Formula; Space group; Method; Remark; Magnetic moment [μB per atom]; experiment
Ag2CdSiSe2S2; C2, no. 5; r2SCAN+rVV10; -; 0.00; -
Li4Ni5Co3O16; Cm, no. 8; r2SCAN+U; the magnetic order is undecided; 0.04; -
MgGa2SiN4; I-42m; r2SCAN+rVV10; -; 0.00; -
Gd2Mo2O7; I41/a, no. 88; r2SCAN+U; -; 1.64; Gd2Mo2O7 (cubic pyrochlore, Fd-3m): saturation moment per atom 1.436 μB (powder, 2.5 K, magnetisation)
Na4WO5; P-1, no. 2; r2SCAN meta-GGA; -; 0.00; -
Ca5SeS4; I4/mmm, no. 139; r2SCAN meta-GGA; -; 0.00; -
GdGaGe; I41md, no. 109; r2SCAN meta-GGA; -; 0.00; -
Ta2VB4; Immm; DFT (PBEsol); -; 0.00; -
Pr3Si6N11; P4bm, no. 100; r2SCAN+rVV10; 4f moments left out; 0.00; -
LuBi7Cd16Sb8O48; R3, no. 146; r2SCANh; -; 0.00; -
ScCuAl; Imma, no. 74; r2SCAN meta-GGA; -; 0.00; -
Sc2CoGe2; C2/m; r2SCAN meta-GGA; -; 0.00; -
BaMg2In6O12; P-6, no. 174; HSE06 hybrid DFT; -; 0.00; -
SrPdGa3; Cmcm, no. 63; DFT (PBEsol); -; 0.00; -
CuZr7O16; P1, no. 1; r2SCAN meta-GGA; -; 0.00; -
Cu16ScAl15Se24S8; P1; B3LYP; -; 0.00; -
Cu2CdSiSeS3; Cm, no. 8; HSE06 hybrid DFT; -; 0.00; -
Er2Mo2C3; C2/m, no. 12; r2SCAN+rVV10; 4f moments left out; 0.00; -
TlPdSe; C2/m, no. 12; r2SCAN meta-GGA; -; 0.00; -
Ag3InSb2; Cmcm, no. 63; r2SCAN+rVV10; -; 0.00; -
Li4Sr3La5O12; Pm; r2SCAN+rVV10; -; 0.00; -
RuB31N32; Imm2, no. 44; r2SCAN+rVV10; the magnetic order is undecided; 0.02; -
RbGd2AgS4; Cmcm, no. 63; r2SCAN+rVV10; -; 0.00; -
Hf5ZrC4N2; C2/m, no. 12; r2SCAN meta-GGA; -; 0.00; -
CuGeO3 (copper germanate); P-1, no. 2; r2SCAN+U+rVV10; -; 0.00; -
Hf2InB; P63/mmc, no. 194; r2SCAN meta-GGA; -; 0.00; -
KTi5Te10; P-1, no. 2; r2SCAN+rVV10; the magnetic order is undecided; 0.09; -
Dy2Nb3Si4; P21/c, no. 14; r2SCAN meta-GGA; 4f moments left out; 0.00; -
KNa2CuO2; I4mm; r2SCAN meta-GGA; -; 0.00; -
Y2VO5; C2/c, no. 15; r2SCAN+U; the magnetic order is undecided; 0.12; -
Zr2SiAsTe2; P-4m2; optB86b-vdW; -; 0.00; -
ThCr2Si2-type SmIr2Si2; -; r2SCAN meta-GGA; 4f moments left out; 0.00; -